When Ca2GaIrO6 in C2/m (under biaxial strain of +1.5% in the (010) plane) is calculated with r2SCAN, the V/N is 12 Å^3/atom. We ran PET-OMat-S (machine-learned potential) on ordered Mg0.25Zn0.75O in Pm (+0.75% [001] uniaxial strain) and found that its V/N is 12 Å^3/atom. We ran PBEsol on Tl-2212 (Ba2CaCu2O8Tl2) and found that its V/N is 14 Å^3/atom. In experiments on Ba2CaCu2O8Tl2 (I4/mmm), the volume is 14.52 Å³/atom (diffraction). When Ba2SnTe3 in C2/c (under biaxial strain of -0.75% in the (001) plane) is calculated with PBEsol, the V/N is 39 Å^3/atom.